Within MACE-MPA-0 (machine-learned potential), MgCdZnO₃ in P3m1 (-0.5% equibiaxial strain in (0001)) is found to have an elastic strain energy of 0.310 meV per atom and an average in-plane stress (tensile positive) of -0.725 GPa.
WCoGe in P-62m was studied in SevenNet-0 (machine-learned potential), where its elastic constant C44 equals 60.89 GPa, its polycrystalline Poisson's ratio ν (Hill average) equals 0.410, its speed of sound (longitudinal, polycrystalline) equals 4.854 km/s, its vt (polycrystal) equals 1.893 km/s and its ΘD (elastic) equals 268.0 K.
In₄Al₂N₃As₃ in Pmm2 was studied in MACE-MPA-0 (machine-learned potential) (remark: doubtful: it relaxed to a cell whose proportions differ from the given one's by over 8%), where its mean atomic volume equals 19.5 Å³ per atom.
Within r2SCAN meta-GGA, ZrTi₃O₈ in P2/m (-3% biaxial strain in (010), no Poisson relaxation) is found to have an elastic strain energy of 32.84 meV per atom and an average in-plane stress (tensile positive) of -17.13 GPa.
Within GGA-PBEsol, Sc₂InGaN₄ in P4/mmm is found to have a mean atomic volume of 11.2 Å³ per atom.
ScRh₃B in Pm-3m was studied in GGA-PBEsol, where its N(E) within ~0.2 eV of EF equals 0.639 states/eV per atom.
tetragonal Ruddlesden–Popper La₄Ni₃O₁₀ (+1.5% [001] uniaxial strain) was studied in GGA-PBEsol, where its mean strain normal to the load axis equals -0.466 %.
Within GFN1-xTB (tight binding), ZrMoS₄ in P-6m2 (+3% biaxial strain in (0001), no Poisson relaxation) (remark: doubtful: it relaxed to a cell whose proportions differ from the given one's by over 8%) is found to have an elastic strain energy of 18.94 meV per atom and an average in-plane stress (tensile positive) of 4.870 GPa.
Ga₃Al₅As₈ in P3m1 (P3m1 chemical order, 12% hetero-pairs) was studied in PBEsol+D3(BJ) (remark: doubtful: it includes the strain energy of another functional's geometry), where its enthalpy of formation equals -0.31 eV per atom.
LuScSi₂O₇ in C2/c (C2 chemical order, 33% hetero-pairs) was studied in GGA-PBEsol, where its enthalpy of formation equals -3.28 eV per atom.
Hg₃S₂Se in Cm was studied in Stillinger-Weber (force field), where its shear modulus (VRH average) equals 22.23 GPa, its isotropic Young's modulus in the Voigt–Reuss–Hill (VRH) scheme equals 59.60 GPa, its polycrystalline Poisson's ratio ν (Hill average) equals 0.341, its speed of sound (longitudinal, polycrystalline) equals 3.411 km/s, its vt (polycrystal) equals 1.677 km/s and its ΘD (elastic) equals 189.0 K.
Al₃GaS₆ in R3 was studied in GGA-PBE, where its length of lattice vector a equals 6.110 Å, its lattice parameter c equals 16.55 Å, its ρ_calc equals 3.194 g cm⁻³, its average nearest-neighbor distance equals 2.396 Å, its minimum first-shell distance around S equals 2.388 Å and its d_max from S to its first coordination shell equals 2.578 Å.
TaSi in I4₁md was studied in PET-MAD-S 1.6 (machine-learned potential), where its K0 equals 166 GPa.
SnSi₃C₄ in P3m1 was studied in GFN1-xTB (tight binding), where its elastic constant C33 equals 416.5 GPa and its elastic constant C44 equals 87.95 GPa.
Zn₅Se₂Te₃ in I-4m2 (-3% [001] uniaxial strain) was studied in r2SCAN meta-GGA, where its calculated min. direct gap equals 1.456 eV.
In₅Al₃N₈ in C2/m (+1% biaxial strain in (010), no Poisson relaxation) was studied in HSE06@PBE, where its calculated band gap equals 1.99 eV.
Within GGA-PBEsol, Cu2OS in P21/m is found to have a N(E) within ~0.4 eV of EF of 0.506 states/eV per atom.
GaB₂N₂P in Cm (pressure: 15 GPa) was studied in GLLB-SC, where its calculated band gap equals 1.63 eV.
CdZn3Se4 in P3m1 was studied in r2SCAN meta-GGA (remark: doubtful: it includes the strain energy of another functional's geometry), where its enthalpy of formation equals -0.80 eV per atom.
NaLiNb₂S₆ in R3 was studied in r2SCAN meta-GGA, where its calculated min. direct gap equals 1.275 eV.
Within r2SCAN meta-GGA, LaSc₅Al₂O₁₂ in Cm is found to have a ρ_calc of 4.319 g cm⁻³, an average nearest-neighbor distance of 1.923 Å, a length of lattice vector a of 10.83 Å, a b-axis length of 8.360 Å, a lattice parameter c of 5.179 Å and a β (conventional cell) of 90.98 °.
LiPt₂Sn in P6₃/mmc (+1.5% biaxial strain in (0001), no Poisson relaxation) was studied in r2SCAN meta-GGA, where its calculated band gap equals 0.00 eV.
TaTiRu2Co2 in Imm2 (-4.5% biaxial strain in the (010) plane, other dimensions held) was studied in rev-vdW-DF2, where its N(E) within ~0.2 eV of EF equals 1.111 states/eV per atom, its elastic strain energy equals 110.5 meV per atom and its average in-plane stress (tensile positive) equals -31.92 GPa.
Experimentally, InGaP2 (partially ordered, R3m) has an electron mass of 0.08 m_e (film, from linear shift of interface free-electron to acceptor line in GaAs/InGaP2 heterostructure, magneto-photoluminescence). Within GLLB-SC, CuPt-ordered InGaP2 in R3m (-1.5% biaxial strain in the (0001) plane) is found to have an electron effective mass m* of 0.12 m_0.
BaHF in F-43m was studied in GGA-PBEsol, where its static εr equals 9.1.
Within GGA-PBEsol, YRu₂Si₂ in I4/mmm is found to have a mean atomic volume of 16.3 Å³ per atom.
Ba₂In₂O₅ in Ima2 (+2% [100] uniaxial strain) was studied in GGA-PBEsol, where its electron effective mass m* equals 0.24 m_0.
MnPdCoPt5 in Pmm2 (on the lattice of MnPdCoNi5) was studied in PW91, where its N(E) within ~0.2 eV of EF equals 1.050 states/eV per atom, its spin polarization near EF equals 23.53 % and its largest atomic spin magnetic moment equals 2.795 μB.
TiMoN₂ in C2/m (-0.8% equibiaxial strain in (100)) was studied in GGA-PBEsol, where its d_max from N to its first coordination shell equals 2.162 Å and its strain perpendicular to the (100) plane equals 0.646 %.
Within PET-OMat-S (machine-learned potential), BAlSb2 in R3m is found to have a shear modulus (VRH average) of 36.68 GPa, an isotropic Young's modulus in the Voigt–Reuss–Hill (VRH) scheme of 91.83 GPa, an elastic constant C11 of 102.4 GPa, an elastic constant C12 of 32.63 GPa, an elastic constant C13 of 35.91 GPa and an elastic constant C33 of 150.1 GPa.
Within GGA-PBEsol, MnFe2Ni9 in P-3m1 (-0.75% biaxial strain in the (0001) plane) is found to have a net spin moment of 1.17 μB per atom.
Experiment gives unstrained ZnS (4-layer polytype, P63mc) a volume of 19.81 Å³/atom (diffraction). 6H-ZnS (-1.6% equibiaxial strain in (0001)) was studied in GGA-PBEsol, where its mean atomic volume equals 18.8 Å³ per atom.